Computed values

| Compound | Space group | Case | expt. | Method | Remark | Volume [Å³/atom] |
|---|---|---|---|---|---|---|
| Co$_2$NiCuAl$_4$ | No. 25 | - | - | DFT-PBEsol | - | 11.7 |
| LaZrCo$_2$Ge$_2$ | No. 164 | - | - | DFT-PBEsol | - | 17.8 |
| ScHf$_2$P | No. 63 | - | - | SevenNet-l3i5 (machine-learned potential) | - | 19.7 |
| Sc$_3$TiNi$_2$ | No. 123 | - | - | DFT-PBEsol | - | 16.7 |
| Cs$_2$BiSbS$_4$ | No. 160 | 1 + 1 superlattice | - | DFT-HSE06 | - | 29.9 |
| Sc$_2$TaNbN$_4$ | No. 160 | 2 + 2 superlattice | - | PET-MAD-S 1.6 (machine-learned potential) | - | 10.9 |
| Mg$_2$LaSmCu$_4$ | No. 164 | 2 + 2 superlattice | - | DFT-PBEsol | - | 19.5 |
| Ag$_4$PtAu | No. 164 | 1 + 1 superlattice | - | PET-MAD-S 1.6 (machine-learned potential) | - | 17.0 |
| HoCsSe2 | R-3m | - | - | DFT-PBEsol | - | 31.2 |
| TaTiSi | No. 125 | 2 + 2 superlattice | - | HSE03 | - | 15.6 |
| Pb$_3$SnO | No. 221 | - | - | HISS | - | 25.3 |
| BaGe$_2$ | No. 164 | - | BaGe2 (I41/amd): volume = 27.93 Å³/atom (diffraction) | DFT-r2SCAN | - | 27.9 |
| HfTiCu3 | P21/m | 2 + 2 superlattice | - | DFT-PBEsol | - | 14.4 |
| TaCu$_2$Pd | No. 59 | - | - | PET-OMat-S (machine-learned potential) | - | 14.1 |
| CsKTlGaPb$_2$ | No. 6 | 2 + 2 superlattice | - | PET-OMat-S (machine-learned potential) | - | 39.0 |
| Zn$_2$TaN$_3$ | No. 36 | - | - | DFT-PBEsol | - | 12.5 |
| MnCoSi | No. 194 | - | MnCoSi (Pnma): volume = 12.34 Å³/atom (diffraction) | DFT-PBEsol | - | 10.9 |
| chalcopyrite-type CuPN$_2$ | - | - | - | DFT-HSE06 | - | 9.6 |
| NbPtSi | No. 62 | - | volume = 15.00 Å³/atom (diffraction) | PET-OMat-S (machine-learned potential) | - | 15.4 |
| Y2MoO2 | I4/mmm | - | - | SevenNet-0 (machine-learned potential) | - | 20.0 |
| MoCoRhAl$_3$ | No. 51 | 2 + 2 superlattice | - | DFT-PBEsol | - | 13.1 |
| NbIrSi | No. 62 | - | volume = 14.76 Å³/atom (diffraction) | DFT-r2SCAN | - | 14.8 |
| Zr$_4$CoRh | No. 123 | 1 + 1 superlattice | - | DFT-r2SCAN | - | 19.0 |
| TiVB$_2$ | No. 26 | 2 + 2 superlattice | - | DFT-r2SCAN | - | 9.8 |
| Rh$_2$AlGa | No. 166 | 4 + 4 superlattice | - | DFT-PBEsol | - | 13.3 |
| Hf$_4$GaSn | No. 57 | 2 + 2 superlattice | - | PET-MAD-S 1.6 (machine-learned potential) | - | 20.9 |
| SrLaCuSTe$_2$ | No. 63 | - | - | DFT-PBEsol | - | 27.0 |
| MgHgCd$_2$Se$_4$ | No. 82 | 1 + 1 superlattice | - | DFT-PBEsol | - | 27.9 |
| Fe$_6$Al$_2$N | No. 123 | - | - | DFT-PBEsol | - | 10.7 |
| SnMgSeTe | No. 186 | - | - | SG4 | - | 30.2 |
| Cu$_4$Ge$_2$Se$_3$S$_3$ | No. 25 | 1 + 1 superlattice | - | PET-OMAD-S (machine-learned potential) | - | 19.5 |
| NbMoIr$_2$Co$_4$ | No. 5 | 2 + 2 superlattice | - | BEEF-vdW | doubtful | 13.1 |